## IrCu3Al4 (space group P4/mmm)
DFT (r2SCAN) results
calculated band gap: 0.0 eV

## MgGeN2 (space group I-42d)
r2SCANh results
net moment: 0.0 μB per atom

## TbCrO4 (space group I41/amd)
DFT (PBE) results
density: 5.59 g/cm³
energy above competing phases: -46 meV/atom
states at Fermi level: 0.78 per eV per atom

## BaCu8As4 (space group I4/m)
DFT (PBE) results
density: 7.13 g/cm³
energy above competing phases: -12 meV/atom
cohesive energy: 3.45 eV/atom
states at Fermi level: 0.32 per eV per atom

## KB5O7(OH)2 (space group P21/c)
r2SCAN+rVV10 results
energy of formation: -2.4 eV per atom

## alpha-Bi2O3 (space group P21/c)
DFT (PBE) results
energy of formation: -1.2 eV per atom
lab value: formation enthalpy -573.9 kJ/mol

## KLaTe2 (space group P63/mmc)
DFT (PBE) results
volume: 40 Å³ per atom
lab value: KLaTe2 (R-3m): volume 38.36 Å³/atom (diffraction)

## LaPaO4 (space group I41/amd)
r2SCAN+rVV10 results
volume: 14 Å³ per atom